Simulation summary

## W2MoC2Si [Amm2, orthorhombic]
PBEsol results
bulk modulus: 293 GPa

## In3Al2P2Bi3 [R3m, rhombohedral]
MACE-MPA-0 (machine-learned potential) results
lowest zone-centre optic mode frequency (negative when imaginary): 19.58 cm^-1

## Na2AgCl3 [Immm, orthorhombic], (001)-plane biaxial strain: +1%
PBEsol results
remark: without LO-TO splitting
top zone-centre optical mode: 182 cm^-1

## Sr2TeI2 [P-3m1, trigonal]
LDA results
bulk modulus: 20 GPa

## BiSeO [I4/mmm, tetragonal]
PBEsol results
V/N: 20.3 Å^3/atom

## LaAuOS [Cmme]
MACE-MPA-0 (machine-learned potential) results
G_VRH: 34.12 GPa
Young's modulus (Voigt–Reuss–Hill average): 88.93 GPa
ν_VRH: 0.303
longitudinal acoustic velocity (polycrystalline average): 3.822 km s⁻¹
shear sound speed (polycrystalline): 2.031 km s⁻¹
Debye temperature from elastic constants: 252.1 K

## Ta5Ru [Cmmm, orthorhombic]
PBEsol+DMFT results
maximum dynamically screened moment of a d shell in the paramagnetic state: 0.000 μB
largest instantaneous d-electron local moment: 1.514 μB
QP mass enhancement: 1.013

## InHAt2 [P63/mmc]
MGGAC results
DOS within ~0.2 eV of E_F: 0.638 states/eV per atom

## 1T-HfSe2 [P-3m1]
r2SCAN+D3(BJ) results
unit-cell edge length a: 3.744 Å
cell length c: 6.199 Å
mass per unit volume: 7.424 g/cc
mean nearest-neighbour distance: 2.662 Å
smallest first-neighbour distance of selenium: 2.662 Å
maximum distance from Se to its first-shell neighbors: 2.662 Å
lab value: a = 3.748, c = 6.159 Å (octahedral coordination), density 7.46 g/cm³

## magnesium metaniobate [C2/m, monoclinic], using the MgV2O6 cell parameters
HISS+SOC results
theoretical band gap: 6.32 eV
lab value: unstrained MgNb2O6 (Pbcn): optical gap 4.2 eV (single crystal, 15 K, optical absorption edge)

## Ti4AsSbBi2 [P2/m]
r2SCAN results
lowest zone-centre optic mode frequency (negative when imaginary): 15.70 cm^-1

## YRuPO [P4/nmm, tetragonal]
r2SCAN results
DOS within ~0.2 eV of E_F: 0.286 states/eV per atom

## AuAlS2 [R-3m, rhombohedral]
rMGGAC results
conduction-band effective mass: 0.32 m0

## Rb2KInBr4 [P2/m]
PBEsol results
theoretical direct band gap: 3.022 eV

## TaAuCuZn [F-43m, cubic]
PBEsol results
bulk modulus: 181 GPa

## ScZrN [P-6m2, hexagonal], (11-20)-plane biaxial strain: -1.5%
HSE06 results
theoretical band gap: 0.00 eV

## AgCu [P63/mmc, hexagonal]
BLYP results
DOS within ~0.2 eV of E_F: 0.295 states/eV per atom
mean Fermi speed: 8.557 10⁵ m/s

## LaLuV2O8 [I-4m2, tetragonal]
PBEsol results
C33: 303.2 GPa
C44: 40.13 GPa
ν_VRH: 0.347
longitudinal acoustic velocity (polycrystalline average): 5.836 km s⁻¹
shear sound speed (polycrystalline): 2.824 km s⁻¹
Debye temperature from elastic constants: 394.2 K

## ordered Mg0.25Zn0.75O [R-3m, rhombohedral]
N12-SX results
theoretical direct band gap: 3.430 eV
lab value: Mg0.25Zn0.75O (alloy, wurtzite, P63mc): band gap 3.8 eV (film, 300 K, optical absorption)

## Ga2Se2Te [I41md], -3% biaxial strain in the (110) plane
PBEsol results
E_strained − E_unstrained: 7.162 meV per atom
average in-plane normal stress (+ tensile, − compressive): -1.317 GPa

## cubic mercury(II) telluride [F-43m, cubic], (110)-plane biaxial strain: +1.5%
PBEsol+SOC results
remark: doubtful: the gap is so narrow that the bands may be crossed or inverted
theoretical direct band gap: 0.051 eV
lab value: unstrained HgTe (F-43m): band gap 0 eV (a semimetal, at an unstated temperature)

## RbScS2 [P63/mmc, hexagonal]
TM results
V/N: 23.9 Å^3/atom
lab value: RbScS2 (R-3m): volume 23.98 Å³/atom (293 K, diffraction)

## YTi2InC [P4/mmm, tetragonal]
LDA results
enthalpy of formation: -0.50 eV atom⁻¹

## Zn2CdTeO6 [R3]
PBEsol+D3 results
conduction-band effective mass: 0.22 m0